Simulation summary

According to GGA-PBEsol, InGa3Al4N8 [Cm] (+1.5% uniaxial strain along [001]) has a CBM effective mass of 0.23 m_0.

According to rev-vdW-DF2, Sc2Ge2Te5 [P-3m1] (+2% biaxial strain in the (0001) plane) has a (0001) out-of-plane strain of -1.452 %.

According to GGA-PBEsol, ordered Si$_{0.5}$Ge$_{0.125}$Sn$_{0.375}$ [R3m] (-1.6% biaxial strain parallel to (0001)) has a (0001) out-of-plane strain of 0.970 %.

According to PET-OMat-S (machine-learned potential), modified-fluorite RuO$_2$ has a V/N of 9.7 Å³ per atom. In the lab, RuO2 (P42/mnm) shows a volume of 10.45 Å³/atom (diffraction).

According to r²SCAN, the zinc phosphide Zn$_3$P$_2$ [Pn$\bar{3}$m] (same cell size and shape as Zn$_3$As$_2$) has a calculated electronic band gap of 0.00 eV. In experiments on unstrained Zn3P2 (P42/nmc), the band gap is 1.5 eV (300 K, direct).

According to GGA-PBEsol, ordered Co$_2$Hf$_{0.5}$Zr$_{0.5}$Si$_2$ [Cmmm] (+1.5% biaxial strain parallel to (001)) has a unit cell dimension a of 5.307 Å, a unit cell dimension b of 9.696 Å, a c-axis lattice parameter of 5.184 Å, a crystallographic density D$_x$ of 7.692 g/cc, a mean NN distance of 2.355 Å and a min. Co–1NN distance of 2.232 Å.

At the AM05 level, CdZnSe2 [R3m] shows a directional harmonic mean hole mass ⟨1/m$_h$*⟩⁻¹ of 0.204 m_0.

According to DFT-LDA, CdZnO2 [P3m1] (remark: without LO-TO splitting) has a highest Γ-point phonon frequency of 561 1/cm.

According to TPSS, the Ni-Cu-Al compound NiCuAl$_2$ [P4/mmm] (+1% biaxial strain parallel to (001)) has a near-Fermi-level density of states (DOS, window half-width ≈ 0.2 eV) of 0.251 states/eV per atom.

At the SevenNet-l3i5 (machine-learned potential) level, A-type La$_2$O$_3$ shows a single-crystal elastic constant C44 of 50.71 GPa, a Voigt-Reuss-Hill Poisson ratio ν$_{VRH}$ of 0.370, an aggregate compressional wave velocity V$_P$ of 4.863 km/s, a transverse wave speed c$_T$ in a polycrystalline solid of 2.211 km/s and a Debye temperature from elastic constants of 290.8 K. Experiment gives it a Debye temperature of 433 K.

At the DFT-LDA level, an isolated sheet of NbSSe (+3% in-plane uniaxial strain perpendicular to the shortest lattice vector) shows a calculated electronic band gap of 0.00 eV.

According to HSE, NaLiV2O6 [C2/c] (+2% biaxial strain in the (001) plane) has a calculated electronic band gap of 4.64 eV.

At the GGA-PBE level, ordered Sn$_{0.2}$Ge$_{0.4}$Si$_{0.4}$ [R3m] shows a V/N of 24.5 Å³ per atom.

At the GGA-PBEsol level, Sc4InN5 [C2/m] (-1% uniaxial strain along [010]) shows a directional harmonic mean hole mass ⟨1/m$_h$*⟩⁻¹ of 0.497 m_0, a strain energy E$_s$ of 1.349 meV atom⁻¹ and a σ (uniaxial, tension positive) of -3.816 GPa.

According to GGA-PBEsol, the Th-Au compound ThAu [Cmcm] has a lowest zone-center optical phonon frequency (negative if imaginary) of 58.61 1/cm.

At the PBE+D3(BJ) level, trigonal Te [P3121] (+2% uniaxial strain along [1-100]) shows an average lateral strain of -0.524 %.

At the GFN1-xTB (tight binding) level, TiO2(B) [C2/m] (+1.2% uniaxial strain along [010]) (remark: doubtful) shows a CBM effective mass of 2.51 m_0. As measured, unstrained TiO2 (anatase, I41/amd) has an electron mass of 1 m_e (single crystal).

According to MACE-MPA-0 (machine-learned potential), B31 NiSi (-3% biaxial strain in (010), no Poisson relaxation) has a strain energy E$_s$ of 28.39 meV atom⁻¹ and a mean in-plane stress (negative in compression) of -13.47 GPa.

According to TPSS, Li$_5$MoNAs$_2$ [P4/mmm] has a V/N of 13.7 Å³ per atom.

According to TPSS, bcc Mo has a V/N of 15.7 Å³ per atom. As measured, it has a volume of 15.57 Å³/atom (diffraction).

At the GGA-PBEsol level, the calcium manganese antimonide CaMn$_2$Sb$_2$ [P$\bar{3}$m1] (-0.8% biaxial strain parallel to (0001)) shows a (0001) out-of-plane strain of 0.716 %.

At the GGA-PBEsol level, CrTiCN [R3m] (-2% biaxial strain parallel to (0001)) (remark: not the ground state) shows a V/N of 8.7 Å³ per atom.

At the HSE06@PBE level, Mg$_4$NSbCl$_2$ [I$\bar{4}$m2] shows a calculated electronic band gap of 1.33 eV.

According to PBE+D3(BJ), ZrPtS$_2$Se$_2$ [P2/m] has a crystallographic density D$_x$ of 6.614 g/cc, a mean NN distance of 2.496 Å, a unit cell dimension a of 5.884 Å, a unit cell dimension b of 3.687 Å, a c-axis lattice parameter of 5.920 Å and a conventional-cell β of 96.41 degrees.